{"compound": "tetragonal WS3", "space_group": "P4/ncc", "method": "GGA-PBEsol", "second-order elastic constant C33 [GPa]": 12.78, "second-order elastic constant C44 [GPa]": 4.24, "polycrystalline Poisson's ratio ν (Hill average)": 0.222}
{"compound": "trigonal Cu2InGaO4", "space_group": "P-3m1", "method": "r²SCAN", "second-order elastic constant C33 [GPa]": 427.5, "second-order elastic constant C44 [GPa]": 24.39, "polycrystalline Poisson's ratio ν (Hill average)": 0.361, "polycrystalline longitudinal sound velocity [km/s]": 5.812, "polycrystalline transverse sound velocity [km/s]": 2.712, "θD from elastic constants [K]": 394.1}
{"compound": "hexagonal BaCl2", "method": "DFT-LDA", "second-order elastic constant C33 [GPa]": 62.40, "second-order elastic constant C44 [GPa]": 20.09, "polycrystalline Poisson's ratio ν (Hill average)": 0.325, "polycrystalline longitudinal sound velocity [km/s]": 4.022, "polycrystalline transverse sound velocity [km/s]": 2.049, "θD from elastic constants [K]": 227.9}
{"compound": "alpha-Sc", "measured": "C33 = 106.9 GPa (α, hcp, 300 K), C44 = 27.5 GPa (single crystal, 300 K), Poisson's ratio = 0.279 (α), longitudinal speed of sound = 5.57 km/s (polycrystal, transducer transit time), transverse speed of sound = 3.07 km/s (polycrystal, transducer transit time), Debye temperature = 359 K (hex, low-temperature value)", "method": "r²SCAN", "second-order elastic constant C33 [GPa]": 98.08, "second-order elastic constant C44 [GPa]": 26.95, "polycrystalline Poisson's ratio ν (Hill average)": 0.277, "polycrystalline longitudinal sound velocity [km/s]": 5.618, "polycrystalline transverse sound velocity [km/s]": 3.122, "θD from elastic constants [K]": 354.6}
{"compound": "Ga3P2Sb", "space_group": "P3m1", "method": "GGA-PBEsol", "second-order elastic constant C33 [GPa]": 147.5, "second-order elastic constant C44 [GPa]": 36.66, "polycrystalline Poisson's ratio ν (Hill average)": 0.253, "empirical Vickers hardness estimate [GPa]": 6.200, "polycrystalline longitudinal sound velocity [km/s]": 5.098, "polycrystalline transverse sound velocity [km/s]": 2.931}
{"compound": "ReSSe", "space_group": "P-3m1", "method": "DFT-LDA", "second-order elastic constant C33 [GPa]": 73.81, "second-order elastic constant C44 [GPa]": 18.89, "polycrystalline Poisson's ratio ν (Hill average)": 0.271}
{"compound": "Ba2SrHf3O9", "space_group": "P4/mmm", "method": "GGA-PBE", "second-order elastic constant C33 [GPa]": 314.6, "second-order elastic constant C44 [GPa]": 84.45, "polycrystalline Poisson's ratio ν (Hill average)": 0.242, "polycrystalline longitudinal sound velocity [km/s]": 6.035, "polycrystalline transverse sound velocity [km/s]": 3.521, "θD from elastic constants [K]": 474.8}
{"compound": "hexagonal InGaSe2", "space_group": "P-6m2", "method": "r2SCAN+D3(BJ)", "second-order elastic constant C33 [GPa]": 45.10, "second-order elastic constant C44 [GPa]": 9.65, "polycrystalline Poisson's ratio ν (Hill average)": 0.262}
{"compound": "KMgP", "space_group": "P4/nmm", "method": "GGA-PBEsol", "second-order elastic constant C33 [GPa]": 47.70, "second-order elastic constant C44 [GPa]": 15.49, "polycrystalline Poisson's ratio ν (Hill average)": 0.228, "polycrystalline longitudinal sound velocity [km/s]": 5.369, "polycrystalline transverse sound velocity [km/s]": 3.186, "θD from elastic constants [K]": 362.0}
{"compound": "rhombohedral TaNbMoP3", "space_group": "R3", "method": "GGA-PBEsol", "second-order elastic constant C33 [GPa]": 438.4, "second-order elastic constant C44 [GPa]": 201.4, "polycrystalline Poisson's ratio ν (Hill average)": 0.245, "polycrystalline longitudinal sound velocity [km/s]": 6.794, "polycrystalline transverse sound velocity [km/s]": 3.948, "θD from elastic constants [K]": 528.3}
{"compound": "tetragonal ZrHfO4", "space_group": "P-4m2", "method": "GGA-PBEsol", "second-order elastic constant C33 [GPa]": 314.2, "second-order elastic constant C44 [GPa]": 25.71}
{"compound": "wurtzite GaP", "space_group": "P63mc", "measured": "GaP (F-43m): Poisson's ratio = 0.31 (single crystal), nanoindentation hardness = 12.5 GPa, longitudinal speed of sound = 6.32 km/s (298 K), transverse speed of sound = 3.75 km/s", "method": "GGA-PBE", "second-order elastic constant C33 [GPa]": 174.0, "second-order elastic constant C44 [GPa]": 41.57, "polycrystalline Poisson's ratio ν (Hill average)": 0.227, "empirical Vickers hardness estimate [GPa]": 7.632, "polycrystalline longitudinal sound velocity [km/s]": 5.976, "polycrystalline transverse sound velocity [km/s]": 3.551}